First-principles data

MnO [Cmc21] (-2% biaxial strain in the (001) plane) was studied in r²SCAN0, where its highest spin magnetic moment among all atomic sites equals 4.246 μ_B, its ΔE vs. the undeformed cell equals 4.823 meV atom⁻¹ and its mean in-plane stress (negative in compression) equals -2.993 GPa. In experiments on unstrained MnO (Fm-3m), the ordered moment is 4.8 μB (for Mn).
Within TASK, Na2MoF5 [P4/mmm] (remark: not the ground state) is found to have a highest spin magnetic moment among all atomic sites of 2.670 μ_B.
Within hybrid DFT (HSE06), Sr3Fe2O5 [Immm, No. 71] (pressurized to 2 GPa) is found to have a highest spin magnetic moment among all atomic sites of 3.547 μ_B. In experiments on Sr3Fe2O5 (Immm), the ordered moment is 2.76 μB (for Fe, at 1.4 K, by neutron diffraction, on a powder).
Sr2YFeO6 [Fm-3m, No. 225] was studied in vdW-DF-cx (remark: not the ground state), where its highest spin magnetic moment among all atomic sites equals 2.352 μ_B.
Within PBEsol0, PbMn2I6 [C2/m] is found to have a highest spin magnetic moment among all atomic sites of 4.705 μ_B.
Cu2RuBr6 [R-3] was studied in hybrid DFT (HSE06), where its highest spin magnetic moment among all atomic sites equals 0.860 μ_B.
Within DFT (r2SCAN), CaMnF6 [R-3, No. 148] ((0001) plane strained biaxially by +1%) is found to have a highest spin magnetic moment among all atomic sites of 2.568 μ_B, a ΔE vs. the undeformed cell of 0.142 meV atom⁻¹ and a mean in-plane stress (negative in compression) of 0.153 GPa.
Within SCAN+rVV10, FeGa2S4 (iron thiogallate) [P-42m, No. 111] (remark: not the ground state) is found to have a highest spin magnetic moment among all atomic sites of 3.377 μ_B.